DFT results

Within r2SCAN meta-GGA, wurtzite ZnS (P63mc) is found to have a lattice constant a of 3.806 Å, a lattice constant c of 6.245 Å, a density of 4.130 g/cm³, a mean distance to the nearest neighbour of 2.334 Å and a mean distance from S to its 4 nearest neighbours of 2.334 Å. As measured, it has a = 3.82, c = 6.238 Å (wurtzite) and a density of 4.09 g/cm³ (wurtzite 2H, X-ray density). palmierite-type barium orthovanadate was studied in HSE06 hybrid DFT, where its lattice constant a equals 5.806 Å, its lattice constant c equals 21.26 Å, its density equals 5.153 g/cm³, its mean distance to the nearest neighbour equals 1.918 Å and its mean distance from Ba to its 6 nearest neighbours equals 2.810 Å. Measurements on Ba3V2O8 (R-3m) find a = 5.773, c = 21.339 Å (diffraction) and a density of 5.14 g/cm³. h-MgO (P63/mmc) (at 4 GPa) was studied in r2SCAN meta-GGA, where its lattice constant a equals 3.447 Å, its lattice constant c equals 4.141 Å, its density equals 3.142 g/cm³, its mean distance to the nearest neighbour equals 1.990 Å, its shortest distance from O to its first shell of neighbours equals 1.990 Å and its longest distance from O to its first shell of neighbours equals 2.070 Å. When MgO (periclase, Fm-3m) at ambient pressure is measured, the density is 3.58 g/cm³ (298 K). Within r2SCAN meta-GGA, K2FeGeTe4 (I-42m, No. 121) is found to have a lattice constant a of 8.593 Å, a lattice constant c of 7.121 Å, a density of 4.529 g/cm³, a mean distance to the nearest neighbour of 2.870 Å, a shortest distance from Ge to its first shell of neighbours of 2.653 Å and a longest distance from Ge to its first shell of neighbours of 2.653 Å. Within r2SCAN meta-GGA, HfMoSi2C4 (P3m1, No. 156) (biaxial ε∥ = -1%, (0001) plane) is found to have a lattice constant a of 3.192 Å, a lattice constant c of 11.02 Å, a density of 6.465 g/cm³, a mean distance to the nearest neighbour of 1.939 Å, a shortest distance from Si to its first shell of neighbours of 1.845 Å and a longest distance from Si to its first shell of neighbours of 1.941 Å. Pt3SSe3Te2 (P3m1, No. 156) was studied in r2SCAN+D3(BJ), where its lattice constant a equals 3.796 Å, its lattice constant c equals 15.97 Å, its density equals 9.244 g/cm³ and its mean distance to the nearest neighbour equals 2.545 Å. Al3P2As (Imm2, No. 44) (biaxial ε∥ = +0.8%, (001) plane) was studied in r2SCAN meta-GGA, where its lattice constant a equals 3.950 Å, its lattice constant b equals 11.84 Å, its lattice constant c equals 5.493 Å, its density equals 2.815 g/cm³, its mean distance to the nearest neighbour equals 2.388 Å and its shortest distance from Al to its first shell of neighbours equals 2.376 Å. Within r2SCAN meta-GGA, CdHgZn2Te4 (R3m, No. 160) is found to have a lattice constant a of 4.478 Å, a lattice constant c of 44.10 Å, a density of 6.207 g/cm³ and a mean distance to the nearest neighbour of 2.712 Å.